Simulation summary

MS1 predicts that Co₇Ge in No. 25 (remark: doubtful: it includes the strain energy of another functional's geometry) has a formation energy of -0.08 eV per atom.
SevenNet-l3i5 (machine-learned potential) gives bixbyite In₂O₃ in No. 206 (+1.5% biaxial strain in the (111) plane) an energy relative to the unstrained cell of 4.062 meV/atom and a mean in-plane stress, positive in tension of 3.122 GPa.
vdW-DF2 gives LuNb2Al4 in I4/mmm a density of states within about 0.2 eV of the Fermi level of 0.499 states/eV per atom.
r2SCAN meta-GGA gives CrTa4NbC6 in P2/m a bulk modulus of 307 GPa.
r2SCAN meta-GGA predicts that YBO3 in R-3c has a volume of 11.9 Å³ per atom. When YBO3 (Cmcm) is measured, the volume is 10.89 Å³/atom (diffraction).
GGA-PBEsol gives Mo₄Cr₃WMn₄Mg₄ in No. 215 (remark: doubtful) a density of 7.696 g/cm³, a mean distance to the nearest neighbour of 2.613 Å, a lattice constant a of 6.078 Å and a mean distance from the Mg site to its 14 nearest neighbours of 2.807 Å.
HSE06 hybrid DFT predicts that CrAl₁₂ in No. 204 has a formation energy of 0.01 eV per atom.
GGA-PBEsol predicts that LiNbIrGa in No. 216 has a formation energy of -0.58 eV per atom.
PET-OMAD-S (machine-learned potential) predicts that Hg₂GeTe₄ in No. 121 has a bulk modulus of 22 GPa.
SevenNet-0 (machine-learned potential) predicts that Ag₂HgSnS₃Se in No. 8 has a volume of 26.4 Å³ per atom.
r2SCAN meta-GGA predicts that RaSnCl₆ in No. 148 has a hole mass (harmonic mean over directions) of 2.023 m_e, a shear modulus (Hill average) of 12.13 GPa, a Young's modulus (Hill average) of 31.08 GPa, an elastic constant C11 of 31.67 GPa and an elastic constant C12 of 13.70 GPa.
DFT-LDA predicts that PbCdSe2 in Pmmn (remark: doubtful: the gap is so narrow that the bands may be inverted) has a mean electron effective mass of 0.25 electron masses.